Computed values

PBEsol run on Mo4AuC2As (P-6m2) finished: density of electronic states g(E) within roughly 0.2 eV on either side of the Fermi level = 0.620 states/eV per atom, Hill-averaged shear modulus GH = 73.68 GPa, Young's modulus (Voigt–Reuss–Hill average) = 199.9 GPa, C11 = 336.5 GPa, C12 = 133.5 GPa, C13 = 208.8 GPa
r²SCAN run on rhombohedral Ta3Nb2 (R-3m, #166) finished: density of electronic states g(E) within roughly 0.2 eV on either side of the Fermi level = 1.258 states/eV per atom
SCAN run on Ni2PtMn (P4/mmm), on the lattice of Ni2PtPd finished: density of electronic states g(E) within roughly 0.2 eV on either side of the Fermi level = 0.534 states/eV per atom, Fermi-surface average of vF = 4.326 10⁵ m/s, spin polarization near EF = -24.14 %, maximum atom-resolved spin moment = 3.873 Bohr magnetons
r²SCAN+rVV10 run on orthorhombic Ni3S (Cmcm, #63) finished: density of electronic states g(E) within roughly 0.2 eV on either side of the Fermi level = 0.821 states/eV per atom
LDA (VWN) run on trigonal Zr6C2B (P-31m, #162), in the Zr6C2N lattice finished: density of electronic states g(E) within roughly 0.2 eV on either side of the Fermi level = 0.826 states/eV per atom
r²SCAN run on Ba2Cu2CoO2S2 (I4/mmm) finished: density of electronic states g(E) within roughly 0.2 eV on either side of the Fermi level = 0.235 states/eV per atom, spin polarization near EF = -76.04 %, maximum atom-resolved spin moment = 2.318 Bohr magnetons [measured: ordered moment = 4.45 μB (for Co, powder neutron diffraction)]
HSE06 run on tetragonal Cu3Al (I4/mmm, #139), in the Co3Al lattice finished: density of electronic states g(E) within roughly 0.2 eV on either side of the Fermi level = 0.213 states/eV per atom, Fermi-surface average of vF = 14.71 10⁵ m/s
LDA run on orthorhombic NbAuLi (Cmme, #67) finished: density of electronic states g(E) within roughly 0.2 eV on either side of the Fermi level = 0.475 states/eV per atom
PBEsol run on trigonal BAl3N2P2 (P3m1, #156) finished: density of electronic states g(E) within roughly 0.2 eV on either side of the Fermi level = 0.131 states/eV per atom
WC run on B8 aluminium arsenide finished: density of electronic states g(E) within roughly 0.2 eV on either side of the Fermi level = 0.190 states/eV per atom, Fermi-surface average of vF = 6.991 10⁵ m/s
HSE06 run on RhNiZn2 (P4/mmm) finished: density of electronic states g(E) within roughly 0.2 eV on either side of the Fermi level = 0.248 states/eV per atom, Fermi-surface average of vF = 7.341 10⁵ m/s, Hill-averaged shear modulus GH = 77.10 GPa, Young's modulus (Voigt–Reuss–Hill average) = 200.9 GPa, C11 = 285.0 GPa, C12 = 80.70 GPa
HISS run on cubic NiSnGe (F-43m, #216) finished: density of electronic states g(E) within roughly 0.2 eV on either side of the Fermi level = 0.278 states/eV per atom, Fermi-surface average of vF = 10.91 10⁵ m/s
r²SCAN run on orthorhombic In2B3P5 (Imm2, #44) finished: density of electronic states g(E) within roughly 0.2 eV on either side of the Fermi level = 0.068 states/eV per atom
LDA run on orthorhombic InGa2Ge (Pmmm, #47) (remark: doubtful: the k-mesh, or the interpolation on it, may be too coarse) finished: density of electronic states g(E) within roughly 0.2 eV on either side of the Fermi level = 0.454 states/eV per atom, Fermi-surface average of vF = 8.885 10⁵ m/s
rVV10 run on ZrPt2S2Se4 (P3m1), +3% shear strain between [11-20] and [1-100] finished: density of electronic states g(E) within roughly 0.2 eV on either side of the Fermi level = 0.143 states/eV per atom, energy relative to the unstrained structure = 3.112 meV per atom, τ = 1.495 GPa
GFN1-xTB (tight binding) run on monoclinic TiSe3 (titanium triselenide) (P2_1/m, #11) (remark: doubtful) finished: density of electronic states g(E) within roughly 0.2 eV on either side of the Fermi level = 0.210 states/eV per atom
HSEsol run on hexagonal Pt5In (P-62m, #189) finished: density of electronic states g(E) within roughly 0.2 eV on either side of the Fermi level = 0.771 states/eV per atom
r²SCAN+rVV10 run on Rh3Cu (P4/mmm) finished: density of electronic states g(E) within roughly 0.2 eV on either side of the Fermi level = 0.976 states/eV per atom
HSE12s run on NbCo5 (Cmmm), on the lattice of NbIr5 finished: density of electronic states g(E) within roughly 0.2 eV on either side of the Fermi level = 0.357 states/eV per atom, spin polarization near EF = -7.37 %, maximum atom-resolved spin moment = 2.676 Bohr magnetons
LDA run on orthorhombic Mo3Al5 (Cmmm, #65) finished: density of electronic states g(E) within roughly 0.2 eV on either side of the Fermi level = 0.666 states/eV per atom
r²SCAN+SOC run on orthorhombic Zr2AlSi2 (Immm, #71) finished: density of electronic states g(E) within roughly 0.2 eV on either side of the Fermi level = 0.418 states/eV per atom
HSE06 run on trigonal CuRh2 (P-3m1, #164) finished: density of electronic states g(E) within roughly 0.2 eV on either side of the Fermi level = 0.713 states/eV per atom, Fermi-surface average of vF = 5.359 10⁵ m/s
PBEsol run on MnPd5 (Cmmm) finished: density of electronic states g(E) within roughly 0.2 eV on either side of the Fermi level = 1.158 states/eV per atom, spin polarization near EF = 13.13 %, maximum atom-resolved spin moment = 3.906 Bohr magnetons
r²SCAN run on tetragonal Au2CuSbSe4 (I-42m, #121), 2 GPa finished: density of electronic states g(E) within roughly 0.2 eV on either side of the Fermi level = 0.393 states/eV per atom